DFT results

We ran GW (G0W0@PBE) on trigonal YScGaN₃ (space group P3m1, No. 156) and found that its calculated lowest direct bandgap is 2.590 eV.
When B6AlSb7 (space group R3) is calculated with SevenNet-l3i5 (machine-learned potential), the elastic modulus C44 is 43.00 GPa.
When SbAl (space group I41/amd) (on the lattice of TiAl) is calculated with PBE, the electronic density of states near the Fermi level (within about 0.2 eV) is 0.415 states/eV per atom, the Fermi-surface average of vF is 12.37 10⁵ m/s, the ħω_p (directional average) is 11.85 eV, the ħω_p,ab is 10.94 eV, the Drude plasma frequency for light polarized along c is 13.49 eV and the product of resistivity and electron mean free path, averaged over directions is 5.321 10⁻¹⁶ Ω m².
We ran optB88-vdW on cubic IrSi₂ (space group Fm3̄m, No. 225) (+2.4% [001] uniaxial strain, lateral dimensions fixed) and found that its lowest zone-center optical phonon frequency (negative if imaginary) is 225.8 cm-1.
When tetragonal Sr₂HfSnO₆ (space group I4/m, No. 87) is calculated with SevenNet-0 (machine-learned potential) (remark: without LO-TO splitting), the ω_max(Γ) is 751 cm-1.
We ran PBEsol on tetragonal Fe₆Ga₂C (space group P4/mmm, No. 123) (-2.4% equibiaxial strain in (100)) and found that its lattice parameter c is 6.828 Å, its mass per unit volume is 8.422 g/cm3, its nearest-neighbor distance averaged over all atoms is 2.132 Å, its minimum first-shell distance around Ga is 2.498 Å, its largest Ga–ligand distance in the first coordination shell is 2.657 Å and its strain perpendicular to the (100) plane is 1.870 %.
When orthorhombic GeSiO₄ (space group Cmmm, No. 65) (+1% [100] uniaxial strain) is calculated with MACE-MPA-0+D3(BJ) (machine-learned potential), the strain-induced change in total energy is 1.254 meV/atom and the σ (uniaxial, tension positive) is 4.579 GPa.
When tetragonal hafnium titanate (HfTiO₄) (space group I4₁/amd, No. 141) (at the lattice parameters of HfSiO₄) is calculated with HSE03, the calculated E_gap is 5.50 eV. When HfTiO4 (orthorhombic, Pbcn) is measured, the optical gap is 3.42 eV (film, as deposited, indirect allowed transition, XPS Hf:Ti 0.48:0.52, optical absorption).
We ran rev-vdW-DF2 on hexagonal WReS₄ (space group P6̄m2, No. 187) (at 1.5 gigapascals) and found that its lattice parameter a is 3.152 Å, its lattice parameter c is 12.02 Å, its mass per unit volume is 7.999 g/cm3, its nearest-neighbor distance averaged over all atoms is 2.408 Å, its minimum first-shell distance around Re is 2.403 Å and its largest Re–ligand distance in the first coordination shell is 2.403 Å.
When orthorhombic Mg₃CdF₈ (space group Amm2, No. 38) is calculated with SevenNet-l3i5 (machine-learned potential), the mean atomic volume is 12.5 Å3/atom.
We ran SevenNet-l3i5 (machine-learned potential) on rock-salt lanthanum arsenide (+1.5% equibiaxial strain in (001)) and found that its mean atomic volume is 30.3 Å3/atom. In the lab, unstrained LaAs (Fm-3m) shows a volume of 29.09 Å³/atom (diffraction).
We ran PET-OMAD-S (machine-learned potential) on Ni4SiGe3 (space group Pm) (+2% biaxial strain in the (001) plane, other dimensions held) and found that its strain-induced change in total energy is 11.15 meV/atom and its mean in-plane stress σ∥ (positive = tensile) is 6.618 GPa.